Simulation summary

Within LDA, a (0001)-cut slab of Ag (~14 Å thick, outermost Ag replaced by Rh) (remark: doubtful) is found to have a largest spin moment on one atom of 0.561 μB. Within revPBE, MoO5P [#85] is found to have a largest spin moment on one atom of 0.798 μB. N substituting for O in NaO4I [C2/c] (1 in 16) was studied in r²SCAN (remark: doubtful), where its largest spin moment on one atom equals 0.599 μB. The (10-10) surface plane of FeMnTe2 [#164] (7.2 Å thick film) was studied in LDA, where its largest spin moment on one atom equals 3.709 μB. Within r²SCAN, the (11-20) surface plane of CrNaSe2 [#166] (3.7 Å thick film) is found to have a largest spin moment on one atom of 3.233 μB. Within rev-vdW-DF2, a 2D sheet of Br4CoNi [#12] (1-layer-thick film) is found to have a largest spin moment on one atom of 2.375 μB. AsBiCaMn [#119] (+3% biaxial strain in the (001) plane, indexed on the ordered cell) was studied in HSE06, where its largest spin moment on one atom equals 4.263 μB. Within SCAN, Cr2MnS4 [#141] is found to have a largest spin moment on one atom of 4.148 μB. In the lab, Cr2MnS4 (Fd-3m) shows an ordered moment of 4.7 μB (for Mn, at 4.2 K, by neutron diffraction). Within PBE, Rb4S4V [#215] is found to have a largest spin moment on one atom of 0.957 μB. Within LDA+U, Al2Cl4CrMnO4 [#42] is found to have a largest spin moment on one atom of 3.926 μB. CoO4Rh2 [#141] was studied in PBEsol, where its largest spin moment on one atom equals 2.284 μB. In the lab, CoO4Rh2 (cubic spinel, Fd-3m) shows an ordered moment of 3.11 μB (for Co, 4 K, neutron powder diffraction). The (101) surface of ThCr2Si2-type SrCo2P2 [I4/mmm] (3.5 Å film) was studied in PBE, where its largest spin moment on one atom equals 0.777 μB. NiO6PbSrW [#216] was studied in WC, where its largest spin moment on one atom equals 1.595 μB. AlLi2O4V [#10] was studied in PBEsol+U, where its largest spin moment on one atom equals 1.814 μB. Within r²SCAN, CsGdCdTe3 [Cmcm] is found to have a largest spin moment on one atom of 7.017 μB. MnS [#166] was studied in RPBE, where its largest spin moment on one atom equals 4.073 μB. In experiments on MnS (Fm-3m), the ordered moment is 4.54 μB (powder, for Mn, 4.2 K, neutron diffraction). A N atom occupying an O lattice site (next to 2 Al and 2 In) in AlInO3 [#155] (4.17% N-doped) was studied in PBEsol (remark: doubtful), where its largest spin moment on one atom equals 0.461 μB. A neutral W vacancy defect in 2H-S2W [#194] (+2.4% biaxial strain in the (0001) plane, 24-atom supercell) was studied in LDA, where its largest spin moment on one atom equals 0.001 μB. A 2D sheet of CrI3 [#151] (1-layer-thick film) was studied in LDA, where its largest spin moment on one atom equals 3.363 μB. Within PBE, a (0001) film of Al (about 7 Å thick, with Co for the outermost Al) (remark: doubtful) is found to have a largest spin moment on one atom of 0.921 μB. A Cu atom occupying a Cd lattice site in CdHgSTe [#160] (1 in every 7 substituted) was studied in HSE06, where its largest spin moment on one atom equals 0.214 μB. The (0001) surface plane of hexagonal Cl3Gd (4.0 Å thick film) was studied in PBEsol, where its largest spin moment on one atom equals 6.781 μB. GeNi4O8Si [#216] was studied in LDA (remark: doubtful), where its largest spin moment on one atom equals 1.522 μB and its energy of mixing from Ni2GeO4 and Ni2SiO4 in the Fd-3m structure equals 0.901 meV/atom. The (0001) surface plane of ilmenite NiO3Ti (13.6 Å thick film) was studied in PBEsol (remark: not the ground state), where its largest spin moment on one atom equals 1.442 μB.